Q: What does r2SCAN give for tetragonal Au3Lu2Ca (space group P4/mmm)?
A: The volume is 22.2 Å³ per atom.

Task: estimate the HISS result for rhombohedral RbBrF2 (space group R-3m) ((0001) plane strained biaxially by -0.75%).
Answer: volume 27.2 Å³ per atom

Task: estimate the HISS result for hexagonal Ga3AsSb2 (space group P6_3mc).
Answer: volume 26.3 Å³ per atom

Q: What does LDA give for 2H-WSe2 (space group P63/mmc)?
A: The volume is 19.5 Å³ per atom.
In experiments on it, the volume is 20.15 Å³/atom (diffraction).

Task: estimate the optPBE-vdW result for V4Rh4Zn3In (space group I4mm) (remark: doubtful: it relaxed to a cell whose proportions differ from the given one's by over 8%).
Answer: volume 15.1 Å³ per atom

Q: What does r2SCAN give for trigonal Hg2Zn2SeTe3 (space group P3m1) ((10-10) plane strained biaxially by -0.8%)?
A: The volume is 30.3 Å³ per atom.

Q: What does PET-OMat-S (machine-learned potential) give for triclinic Cr2MnSe4 (space group P-1) ((001) plane strained biaxially by -3%) (remark: doubtful)?
A: The volume is 19.7 Å³ per atom.

Task: estimate the HISS result for orthorhombic Zn3MgSe3Te (space group Pmm2).
Answer: volume 25.0 Å³ per atom

Q: What does PET-MAD-S 1.6 (machine-learned potential) give for Mg2SSe (space group P-4m2) (-2.4% uniaxial strain along [001])?
A: The volume is 24.4 Å³ per atom.

Q: What does PET-OMat-S (machine-learned potential) give for MgGePAs (space group R3m)?
A: The volume is 24.7 Å³ per atom.

Task: estimate the PET-OMat-S+D3(BJ) (machine-learned potential) result for ScSbO4 (space group Cmmm) (+1.6% uniaxial strain along [010]).
Answer: volume 12.2 Å³ per atom

Q: What does r2SCAN give for rhombohedral AlGa3PAs3 (space group R3m) (P = 4 GPa)?
A: The volume is 21.1 Å³ per atom.